Calculated properties

Ba4SbCl5 [Immm]
functional: GW (G₀W₀@HSE06)
theoretical electronic band gap: 2.8 eV

ZnIn₂Br₄ [P4₂/mcm]
functional: DD-r2SCANH with spin-orbit coupling
theoretical electronic band gap: 3.6 eV

Fe2TiI6 [C2/m]
functional: r2SCAN+U+rVV10
theoretical electronic band gap: 1.5 eV

Bi₂O₂S [Pnma]
functional: DD-r2SCANH with spin-orbit coupling
theoretical electronic band gap: 1.4 eV

Ti₂Nb₂Ga [I4/mmm]
functional: r²SCAN
theoretical electronic band gap: 0.0 eV

NaLu₂TaO₆ [R3]
functional: HSE
theoretical electronic band gap: 6.4 eV

Na₃TlFe₂O₆ [C2/m]
functional: r2SCAN+U
theoretical electronic band gap: 2.1 eV

TlSbP₂Se₆ [P2₁]
functional: DD-r2SCANH with spin-orbit coupling
theoretical electronic band gap: 2.1 eV
experiment: band gap 1.68 eV (powder, diffuse reflectance)